## Ni2RhAl intermetallic (P4/mmm)
r²SCAN+rVV10 results
volume: 11.9 Å³ per atom

## Zn2STe (P3m1)
HISS results
volume: 23.9 Å³ per atom

## CdMgSe2 (cadmium magnesium selenide) (P4/mmm)
r2SCAN meta-GGA results
volume: 21.9 Å³ per atom

## Sc3RhIn2 intermetallic (P4/mmm)
MACE-MPA-0 (machine-learned potential) results
volume: 20.7 Å³ per atom

## P (P2/m), +1% uniaxial deformation along [010]
rVV10 results
volume: 20.9 Å³ per atom
lab value: unstrained P (Cmce): volume 19.03 Å³/atom (293 K, diffraction)

## LaGeAl (P63/mmc)
DFT (PBEsol) results
volume: 22.8 Å³ per atom
lab value: LaGeAl (I41md): volume 23.23 Å³/atom (diffraction)

## YLu3Sb2Te2 (Cm)
r²SCAN+D3(BJ)-ATM results
volume: 27.9 Å³ per atom

## Cd2HgS2Te (Cm)
DFT-LDA results
volume: 27.3 Å³ per atom

## Cd2Hg3STe4 (Cm)
r2SCAN meta-GGA results
volume: 33.3 Å³ per atom

## Ag2CdSnSe4 (I-42m)
HSE06 hybrid DFT results
volume: 28.3 Å³ per atom

## Lu3Y2GaN6 (lutetium yttrium gallium nitride) (P-6m2)
r2SCAN meta-GGA results
volume: 15.5 Å³ per atom

## BeAg2TiSe4 (beryllium silver titanium selenide) (I-4), external pressure of 1 GPa
r2SCAN meta-GGA results
volume: 22.9 Å³ per atom

## CdZn7S6Se2 (P3m1)
PET-OMAD-S (machine-learned potential) results
volume: 20.6 Å³ per atom

## α-VIr (Cmmm), -1.2% uniaxial deformation along [010]
r2SCAN meta-GGA results
volume: 13.5 Å³ per atom
lab value: unstrained VIr (Cmmm): volume 13.67 Å³/atom (diffraction)

## Ti2In intermetallic (Cmcm), -2.25% isotropic strain within the (001) plane
HSE06 hybrid DFT results
volume: 17.6 Å³ per atom

## Hf2ZrRh intermetallic (P4/mmm), -0.8% uniaxial deformation along [110]
HSE06 hybrid DFT results
volume: 19.8 Å³ per atom

## In4Al2PSb5 (P3m1)
revTPSS results
volume: 31.5 Å³ per atom

## SnCdTe2 (tin cadmium telluride) (P3m1), +1.5% isotropic strain within the (0001) plane
DFT-LDA results
volume: 34.4 Å³ per atom

## Ba2AsTaO6 (Fm-3m)
r²SCAN+rVV10 results
volume: 14.1 Å³ per atom

## ZrIn6 intermetallic (Fm-3m)
DFT (PBEsol) results
volume: 24.6 Å³ per atom

## InAlTe3 (indium aluminum telluride) (P21/m)
r2SCAN meta-GGA results
volume: 36.9 Å³ per atom

## Ba2IrZnN (barium iridium zinc nitride) (P4/mmm)
AM05 results
volume: 24.6 Å³ per atom

## Y2CuAgSe4 (yttrium copper silver selenide) (Cm)
DFT-LDA results
volume: 22.8 Å³ per atom

## Sr4SeTe3 (Cmmm)
r2SCAN meta-GGA results
volume: 36.0 Å³ per atom

## Ag2TiCrS4 (silver titanium chromium sulfide) (P2/m)
DFT (PBEsol) results
volume: 17.9 Å³ per atom

## yavapaiite-type BaGeP2O8 (C2/m)
r2SCAN meta-GGA results
volume: 13.0 Å³ per atom
lab value: volume 12.95 Å³/atom (293 K, diffraction)

## Ta4AlSi (tantalum aluminum silicide) (I422)
rSCAN results
volume: 16.5 Å³ per atom

## MoP (molybdenum phosphide) (P-6m2)
DFT (PBEsol) results
volume: 14.2 Å³ per atom
lab value: volume 14.35 Å³/atom (diffraction)

## SnPt2Se6 (tin platinum selenide) (P-3m1), +1% isotropic strain within the (0001) plane
rVV10 results
volume: 23.5 Å³ per atom

## LaCo3Pd2 intermetallic (Cmmm)
DFT (PBEsol) results
volume: 15.7 Å³ per atom

## MgAuCuSn intermetallic (F-43m)
BEEF-vdW results
volume: 19.0 Å³ per atom

## ZnAl2SnN4 (zinc aluminum tin nitride) (Pm)
DFT-LDA results
volume: 11.6 Å³ per atom